Cs2SiH2F4 in C2/m, (010) facet, 5.9 Å thick by DFT-HSE06 -> computed band gap E_g 5.1 eV
Ga7InPSb7 in Cm, neutral Ga vacancy (site 7 of 7), 32-atom cell, μ_i = μ_i(pure element) by PET-OMAD-S (machine-learned potential) -> defect formation energy 1.9 eV
NbV4W5 in P4/mmm, (110) surface, 8.7 Å film by DFT (LDA) -> electronic density of states near the Fermi level (within about 0.2 eV) 0.901 states/eV per atom
Bi2Pd2Sr in P-1, neutral Sr on the Bi site (4-fold site), 30-atom cell, μ_i = μ_i(pure element) by DFT-PBEsol -> defect formation energy -0.2 eV
CrSeBr (chromium selenide bromide) in P3m1, neutral Cr vacancy, 27-atom cell, μ_i = μ_i(pure element) by DFT-HSE06 (remark: doubtful: it includes the strain energy of another functional's geometry) -> defect formation energy 4.2 eV
SnCu3 in Pm-3m by DFT-r2SCAN -> mean atomic volume 14 Å³/atom [measured: SnCu3 (Cmcm): volume 14.29 Å³/atom (293 K, diffraction)]
Zn7HgS8 in Cm, neutral interstitial H atom, 32-atom cell, μ_i = μ_i(pure element) by r2SCAN+D4+SOC (remark: doubtful: it includes the strain energy of another functional's geometry) -> defect formation energy 1.8 eV
AuBaO2 in P63/mmc, (11-20) facet, 4.2 Å thick by r2SCAN+D3(BJ) (remark: doubtful: a missing or small moment may come from starting with too little spin, or none) -> electronic density of states near the Fermi level (within about 0.2 eV) 1.709 states/eV per atom
Mn2VNb in P4/mmm by PBEsol+DMFT -> largest persistent d-electron local moment in the paramagnet 0.138 μB, largest unscreened (instantaneous) d-shell local moment 1.859 μB, quasiparticle mass renormalization 1.251
MgSr5 in P-62m, (10-10) facet, 12.1 Å thick by TM -> work function φ 2.6 eV
CoNb in Pnma, (001) facet, 10.0 Å thick by DFT (LDA) (remark: doubtful: it includes the strain energy of another functional's geometry) -> E_surf 2.9 J/m^2
Mg14GaSn in P4/mmm, neutral Mg vacancy (site 1 of 5), 32-atom cell by r2SCAN+rVV10 -> electronic density of states near the Fermi level (within about 0.4 eV) 0.364 states/eV per atom
ZnCaSbH in R-3m, (11-20) facet, 4.3 Å thick by HISS+SOC -> computed band gap E_g 2.6 eV
LaZnGa3 in I4mm, neutral La-on-Zn antisite, 25-atom cell, from the pure elements by PET-MAD-S 1.6 (machine-learned potential) -> defect formation energy 2.4 eV
Ta2MgSe3S in Pmn21 by PET-MAD-S 1.6+D3(BJ) (machine-learned potential) -> shear modulus (VRH average) 55.23 GPa, Young's modulus E in the Hill approximation 135.3 GPa, maximum zone-centre phonon frequency ω_max of the modelled cell 382.2 cm-1, MgTa2S4–MgTa2Se4 mixing energy (Pnnm endmembers as reference) 13.18 meV atom⁻¹, Voigt-Reuss-Hill Poisson ratio ν_VRH 0.225, aggregate compressional wave velocity V_P 4.436 km/s
LaPtBi (lanthanum platinum bismuthide) in P63mc, (11-20) facet, 4.7 Å thick by DFT-PBEsol -> electron affinity χ 3.7 eV
Si4C3Ge in Pmn21, As substituting for C (site 1 of 3), 1 in 12 by MS-PBEl (remark: doubtful: it includes the strain energy of another functional's geometry) -> substitution energy 2.5 eV
Zr6Mn7 in R-3m by HISS -> computed band gap E_g 0.0 eV
Mg2Au3Ag4 in C2/m, neutral Ag vacancy (next to 4 Ag, 4 Au and 4 Mg), 36-atom cell, from the pure elements by r2SCAN+SOC (remark: doubtful: it includes the strain energy of another functional's geometry) -> defect formation energy 0.8 eV
SrBaTe2 in R-3m, neutral interstitial Cu atom, 28-atom cell, μ_i = μ_i(pure element) by DFT-r2SCAN (remark: doubtful) -> defect formation energy 1.8 eV
AlNa3As2 in Ibam, neutral As vacancy, supercell of 48 atoms by HISS (remark: doubtful) -> computed largest spacing between adjacent energy levels near the Fermi level 0.732 eV
Al5Cu5Co2 in P3m1 by DFT (LDA) (remark: doubtful: it includes the strain energy of another functional's geometry) -> enthalpy of formation -0.1 eV atom⁻¹
AlCuPtRh in F-43m, substitutional Ag on the Cu site, 1-in-8 replacement by HSE12s -> electronic density of states near the Fermi level (within about 0.4 eV) 0.237 states/eV per atom
Cd3Mg2S3Te2 in Cm, substitutional As on the S site (site 2 of 3), 1-in-9 replacement by DFT-HSE06 (remark: doubtful: it includes the strain energy of another functional's geometry) -> substitution energy 2.3 eV
Ni3Mo in P63/mmc, (10-10) facet, 13.0 Å thick by BEEF-vdW (remark: doubtful: it includes the strain energy of another functional's geometry) -> E_surf 2.3 J/m^2
CrTaN in P31m, substitutional S on the N site (site 2 of 2), 1-in-9 replacement by DFT-PBEsol -> electronic density of states near the Fermi level (within about 0.4 eV) 0.696 states/eV per atom
K2RbBr3 in P-3m1 by DSH -> computed band gap E_g 8.0 eV
Y3La2 in R-3m, (11-20) facet, 5.4 Å thick by DFT-PBEsol -> work function φ 2.9 eV
IrRuLa4 in Cmmm, (100) facet, 4.7 Å thick by DFT-HSE06 -> work function φ 2.8 eV
InCuAu in I4mm by DFT-PBEsol -> bulk modulus B 116 GPa
Ru6TiSi5 in Cmmm by PET-OMat-S (machine-learned potential) -> shear modulus (VRH average) 109.9 GPa, Young's modulus E in the Hill approximation 286.1 GPa, Voigt-Reuss-Hill Poisson ratio ν_VRH 0.302, aggregate compressional wave velocity V_P 6.743 km/s, polycrystalline shear wave velocity 3.590 km/s, Debye temperature Θ_D from the average sound velocity 509.2 K
Al16Ni2Ta4NbTi in Fmm2 by SOGGA -> electronic density of states near the Fermi level (within about 0.4 eV) 0.496 states/eV per atom